First-principles data

Compound & Space group & System & Functional & Remark & Result & experiment \\
\hline
LaScSi & #139 & - & PBE & - & a-axis lattice constant 4.340 Å; unit-cell parameter c 16.11 Å; crystal density 4.637 g/cm3; average nearest-neighbor distance ⟨d$_{NN}$⟩ 2.994 Å; minimum distance between any two atoms 2.885 Å & c = 16.051 Å (300 K, neutron powder diffraction) \\
Ge$_{3}$C & #156 & neutral H interstitial (H$_\text{i}$), Ge-rich limit, 36-atom supercell & PBEsol & - & E$_{form}$ -0.1 eV & - \\
KNaTe & #62 & (001)-oriented surface, 14.1 Å slab & PET-OMat-S (machine-learned potential) & - & surface energy σ 0.3 J m-2 & - \\
Ca2SnHfO6 & P4mm & - & PBEsol & doubtful & hole effective mass (harmonic mean over directions) 1.631 m0 & - \\
RuWO$_{5}$ & #51 & Nb substituting for W (NbW), site fraction 1/4 & r2SCAN & - & near-Fermi-level density of states (DOS, window half-width ≈ 0.4 eV) 0.182 states/eV per atom & - \\
HfSn$_{3}$S$_{8}$ & #166 & Bi substituting for S (BiS) (next to 3 Sn), site fraction 1/32 & r2SCAN & doubtful & net spin magnetization integrated over the cell 0.500 μ_B; max. atomic spin moment m$_{s}$ 0.032 μ_B & - \\
TiW$_{2}$ & #69 & - & PBEsol & - & near-Fermi-level density of states (DOS, window half-width ≈ 0.2 eV) 0.978 states/eV per atom; avg. Fermi velocity v$_{F}$ 4.627 10⁵ m/s & - \\
TiNb$_{2}$MoN$_{4}$ & #156 & neutral Mo-on-Nb antisite (MoNb) (site 2 of 2), simulation box of 32 atoms & PBE & - & near-Fermi-level density of states (DOS, window half-width ≈ 0.4 eV) 0.400 states/eV per atom & - \\
Au$_{2}$In$_{3}$Sb & #160 & - & PBEsol & - & a-axis lattice constant 4.643 Å; unit-cell parameter c 23.08 Å & - \\
BaS$_{2}$ & #15 & - & HSE03 & - & calculated max. energy gap near E$_{F}$ 2.498 eV; calculated occupied-unoccupied gap 2.498 eV & BaS2 (C2/c): band gap = 2.7 eV (film, 295 K, optical transmission) \\
beta-Ge$_{3}$N$_{4}$ & #176 & (0001)-oriented surface, 7.8 Å slab & PBEsol & - & EA 5.2 eV & - \\
V$_{3}$B$_{2}$ & #127 & (100)-oriented surface, 5.7 Å slab & PET-OMAD-S (machine-learned potential) & - & surface energy σ 3.9 J m-2 & - \\
ordered MoS$_{1.5}$Te$_{0.5}$ & #8 & sheet, layer count 1 & rev-vdW-DF2 & doubtful & ionisation energy 5.9 eV & - \\
antifluorite Li$_{2}$Se & - & (111)-oriented surface, 10.3 Å slab & PBEsol & - & average nearest-neighbor distance ⟨d$_{NN}$⟩ 2.557 Å; vertical distance between the film's topmost and bottommost nuclei 8.300 Å; minimum distance between any two atoms 2.529 Å & - \\
LaYNb2O8 & P2 & - & SevenNet-l3i5 (machine-learned potential) & - & arithmetic mean of the Voigt and Reuss shear moduli 54.06 GPa; VRH Young's modulus 142.9 GPa; highest Γ-point phonon frequency of the simulation cell 762.3 1/cm; ν (Hill average) 0.322; isotropic aggregate V$_{P}$ 6.063 km s⁻¹; aggregate shear-wave velocity V$_{S}$ 3.108 km s⁻¹ & - \\
TiSiO$_{4}$ & #65 & neutral O monovacancy (VO) (next to 1 Si and 2 Ti), simulation box of 24 atoms & HSE06 & - & calculated max. energy gap near E$_{F}$ 2.325 eV; calculated occupied-unoccupied gap 1.125 eV & - \\
MgHgSeTe & #160 & (11-20)-oriented surface, 4.4 Å slab & HSE06@PBE & - & EA 3.3 eV & - \\
LiSbTi$_{2}$O$_{6}$ & #146 & - & PBE & - & crystal density 4.524 g/cm3; average nearest-neighbor distance ⟨d$_{NN}$⟩ 1.923 Å; a-axis lattice constant 5.418 Å; unit-cell parameter c 13.88 Å; mean interatomic distance between titanium and its 6 nearest neighbouring atoms 2.010 Å & - \\
eta-Hf$_{3}$N$_{2}$ & - & Nb substituting for Hf (NbHf) (3-fold site), site fraction 1/21 & PBE & - & a-axis lattice constant 3.213 Å; unit-cell parameter c 23.28 Å; average nearest-neighbor distance at the 3-coordinate dopant site 2.288 Å; ΔV/V (per-atom volumes) -0.565 % & - \\
Mn$_{2}$PAsS$_{6}$ & #8 & sheet, layer count 1 & PBE+D2 & doubtful: it includes the strain energy of another functional's geometry & E$_{f}$ -0.3 eV/atom & - \\
LaNbO4 & I41/a & (001) surface, 14.7 Å film & r2SCAN & doubtful: it includes the strain energy of another functional's geometry & surface energy σ 0.8 J m-2 & - \\
TiSiC$_{2}$ & #156 & P substituting for C (PC) (site 6 of 6), site fraction 1/24 & HSE06+D3(BJ) & doubtful & net spin magnetization integrated over the cell 0.500 μ_B; max. atomic spin moment m$_{s}$ 0.088 μ_B & - \\
LaGe2NbO8 & I-4m2 & - & PBEsol & doubtful & m$_{e}$* 2.41 m0 & - \\
FeCo$_{4}$ & #12 & (001)-oriented surface, 5.3 Å slab & PBE & - & magnetic moment 1.9 μB/atom & - \\